DFT results

IrRhGe4 (110) surface (space group I4_1/amd, #141), 4.2 Å film
functional: r²SCAN+SOC
work function: 4.76 eV

Cr2HfVN4 (11-20) surface (space group R3m, #160), 6.0 Å film
functional: PBEsol
work function: 3.88 eV

Sc2PBi (11-20) surface (space group P6_3/mmc, #194), 7.6 Å film
functional: PBEsol
work function: 3.79 eV

Ag3Ga2, slab model of the (0001) surface, about 11 Å thick, with Sn for the outermost Ga
functional: LDA
remark: doubtful: the cells may differ in a second way, such as a distortion that only some of them made, so their differences needn't come from the stated change
work function: 4.53 eV

SrMgPdGe2 (space group I-4m2), (100) surface, 6.4 Å film
functional: PBEsol
work function: 3.72 eV

perovskite SrIrO3 (space group Pnma), (100) surface, 8.4 Å film
functional: PBEsol
remark: doubtful: the cells may differ in a second way, such as a distortion that only some of them made, so their differences needn't come from the stated change
work function: 4.50 eV
observed: SrIrO3 (orthorhombic perovskite, Pnma): work function = 5.3 eV (film, XPS secondary electron cut-off)

BaSr2FeO5, slab model of the (010) surface, about 12 Å thick (on the ordered crystal's own axes)
functional: HSE12
remark: doubtful: this k-mesh is coarse for a metal
work function: 4.57 eV

BaIrNiCu (11-20) surface (space group R3m, #160), 6.3 Å film
functional: PBEsol
work function: 3.53 eV

Hf2RhAu3 (110) surface (space group P4mm, #99), 4.9 Å film
functional: HSE06
remark: doubtful
work function: 4.36 eV

Pt2Cu (space group I4/mmm), (001) surface, 16.7 Å film
functional: r2SCAN
work function: 5.72 eV

Mg3Ru2PtSn3 (space group P-62m), (10-10) surface, 19.4 Å film
functional: BEEF-vdW
work function: 4.31 eV

Nb3Br8, isolated sheet
functional: r2SCAN
remark: doubtful
work function: 4.52 eV

Nb6Mo5Ge (space group Immm), (001) surface, 6.8 Å film
functional: HSE06
work function: 4.87 eV

Zr3Au (110) surface (space group P4/mmm, #123), 6.8 Å film
functional: HSE06
work function: 3.79 eV

Hf5NbFe4 (space group P4/mmm), (110) surface, 6.6 Å film
functional: HSE06
work function: 4.40 eV

In2Te (space group P-3m1), (0001) surface, 22.1 Å film
functional: r2SCAN
work function: 3.71 eV

Zr2TiZn3, slab model of the (101) surface, about 12 Å thick ({310} on the underlying cubic axes)
functional: HSEsol
work function: 4.01 eV

ZrNb4Mn5 (101) surface (space group P4/mmm, #123), 6.0 Å film
functional: HSE06
work function: 3.67 eV

Pd2Te, slab model of the (001) surface, about 12 Å thick, with Pt for the outermost Pd
functional: SCAN+rVV10
work function: 5.06 eV

CaMg5Ag2 (space group Immm), (010) surface, 13.0 Å film
functional: r²SCAN+D3(BJ)-ATM
work function: 3.37 eV

V2MoPd (110) surface (space group P4/mmm, #123), 10.8 Å film
functional: r2SCAN
work function: 4.55 eV

TiS (space group P63/mmc), (11-20) surface, 8.0 Å film
functional: HSE06
work function: 3.57 eV

L12 TaIr3 (311) surface (space group Pm-3m, #221), 7.0 Å film
functional: r2SCAN
work function: 4.70 eV

ScPtGaAl (110) surface (space group Cmc2_1, #36), 11.5 Å film
functional: r²SCAN-L
work function: 3.32 eV